DFT results

[PBE+D3(BJ)] WMo3S8 (Pmm2, No. 25), +2% biaxial strain parallel to (010): CBM effective mass = 0.62 mₑ
[PBEsol] Cr4ZnSnC2 (P-6m2, No. 187), at the lattice parameters of Cr4ZnGeC2: theoretical energy gap = 0.00 eV
[PBEsol] BC8 C: incompressibility = 409 GPa [observed: C (diamond, Fd-3m): bulk modulus 446 GPa]
[SevenNet-l3i5 (machine-learned potential)] Co2PdNi2 (R-3m, No. 166), +1% biaxial strain parallel to (0001): cell volume per atom = 12.0 Å³ per atom
[WC] HfZr3N4 (R-3m, No. 166), -2.25% axial strain in the [0001] direction: average DOS within approximately ±0.2 eV of the Fermi level = 0.301 states/eV per atom
[PBEsol] TaNSe (P21/c), -0.8% uniaxial strain along [010]: average DOS within approximately ±0.4 eV of the Fermi level = 0.147 states/eV per atom, strain energy Es = 0.552 meV atom⁻¹, applied uniaxial stress (σ > 0 for tension) = -1.590 GPa
[HSE06+D3(BJ)] HgZn3Se2Te2 (P3m1, No. 156), -1.5% biaxial strain parallel to (0001): theoretical Eg (direct) = 0.317 eV
[HSE06@PBE] zinc-blende ZnSe (F-43m), +2% biaxial strain in the (001) plane, other dimensions held: theoretical Eg (direct) = 2.129 eV [observed: unstrained ZnSe (zincblende, F-43m): band gap 2.7 eV (298 K)]
[LDA] La3Si2 (P4/mbm, No. 127): average DOS within approximately ±0.2 eV of the Fermi level = 1.125 states/eV per atom
[PBE] TbTe (P-6m2, No. 187): cell volume per atom = 31.3 Å³ per atom [observed: TbTe (Fm-3m): volume 28.89 Å³/atom (diffraction)]
[PBEsol] Ba3Fe2O5S (P4/mmm, No. 123): ΔEf = -2.01 eV/atom
[r²SCAN] Ru5Ir (P-6m2, No. 187), +2.4% [1-100] uniaxial strain, lateral dimensions fixed (remark: doubtful: the k-mesh, or the interpolation on it, may be too coarse): average DOS within approximately ±0.2 eV of the Fermi level = 0.790 states/eV per atom
[PET-OMAD-S (machine-learned potential)] Al2NP (P-4m2, No. 115): shear modulus (VRH average) = 65.36 GPa, Young's modulus (Voigt–Reuss–Hill average) = 166.6 GPa, C11 = 229.5 GPa, C12 = 44.30 GPa, C13 = 95.63 GPa, C33 = 176.0 GPa
[PBE] Mg2PBr (R-3m, No. 166): theoretical energy gap = 1.08 eV
[PBEsol] CdMgTe2 (P3m1, No. 156): cell volume per atom = 33.9 Å³ per atom
[PET-OMAD-S (machine-learned potential)] TaNb3P4 (C2, No. 5), +2.25% [100] uniaxial strain, lateral dimensions fixed: strain energy Es = 9.212 meV atom⁻¹, applied uniaxial stress (σ > 0 for tension) = 8.261 GPa
[PBEsol] TiPt3Al6 (Amm2, No. 38), under 5 GPa: net magnetization = 0.07 Bohr magnetons per atom
[RPBE] PbSe (Fm-3m, No. 225), at the lattice parameters of PbS: incompressibility = 65 GPa [observed: unstrained PbSe (cubic, Fm-3m): bulk modulus 54 GPa (from single-crystal elastic constants)]
[HSE06@PBE] Mo2Se3S, freestanding sheet (remark: doubtful): electron affinity (EA) = 3.75 eV
[WC] AgLi3H8N4 (I-4, No. 82) (remark: doubtful: it includes the strain energy of another functional's geometry): ΔEf = -0.37 eV/atom
[PBE] Y2Sc3AlN6 (C2/m, No. 12), under 15 GPa: cell volume per atom = 11.3 Å³ per atom
[MACE-MPA-0 (machine-learned potential)] RuCoPtSi6 (Cmcm, No. 63): ΔEf = -0.41 eV/atom
[r²SCAN] NaMg2Ta3O10 (P4/mmm, No. 123): cell volume per atom = 13.8 Å³ per atom
[PBE] MgCd2ZnS4 (I-4, No. 82): incompressibility = 58 GPa
[PBE+D3(BJ)] 3C-GaP: shear modulus (VRH average) = 52.93 GPa, Young's modulus (Voigt–Reuss–Hill average) = 131.0 GPa, C11 = 132.2 GPa, C12 = 58.70 GPa, C44 = 67.58 GPa [observed: shear modulus 56.5 GPa, Young's modulus 139 GPa (polycrystal, 298 K), C11 141.2 GPa (cubic ZnS structure), C12 62.5 GPa (cubic, single crystal), C44 70.33 GPa (single crystal, 300 K)]
[PBEsol] LuAlO3 (R3m, No. 160) (remark: doubtful: it includes the strain energy of another functional's geometry): ΔEf = -3.24 eV/atom
[PBE+D3(BJ)] CdMgCl4 (C2/m): CBM effective mass = 0.45 mₑ
[PBE] MoTaSi2 (Pmm2, No. 25), under 2.5 GPa: cell volume per atom = 15.0 Å³ per atom
[PET-MAD-S 1.6 (machine-learned potential)] HfGeSi4N8 (I-4, No. 82), -4.5% biaxial strain in (001), no Poisson relaxation: strain energy Es = 78.88 meV atom⁻¹, average in-plane stress (tensile positive) = -28.47 GPa
[PBE] Fe2GaO4 (Imma, No. 74), +1.2% biaxial strain parallel to (001): lattice parameter a = 5.903 angstrom, b-axis length = 6.102 angstrom, c-axis length = 8.401 angstrom, ρ_calc = 5.387 g cm⁻³, mean NN distance = 1.963 angstrom, shortest bond length from O to its first coordination sphere = 1.912 angstrom
[SevenNet-0 (machine-learned potential)] Ca2ZrSnO6 (P4/mmm, No. 123) (remark: without LO-TO splitting): highest Γ-point phonon frequency = 796 1/cm
[LDA] Si5C3Ge2 (Imm2), at 6 GPa: cell volume per atom = 13.6 Å³ per atom